Computed values

optB88-vdW predicts that CaIrO₃ (calcium iridate) [No. 63] (remark: doubtful) has a mean atomic volume of 12 A^3/atom. When it is measured, the volume is 11.30 Å³/atom (100 K, diffraction). PET-OMat-S (machine-learned potential) predicts that CsMnInCl₆ (cesium manganese indium chloride) [No. 149] has a mean atomic volume of 34 A^3/atom. PBEsol predicts that the Mn-Zn-Al compound Mn₂ZnAl [No. 123] has a mean atomic volume of 13 A^3/atom. PET-OMat-S (machine-learned potential) gives Cu₂SiSe₃ [No. 8] a mean atomic volume of 21 A^3/atom.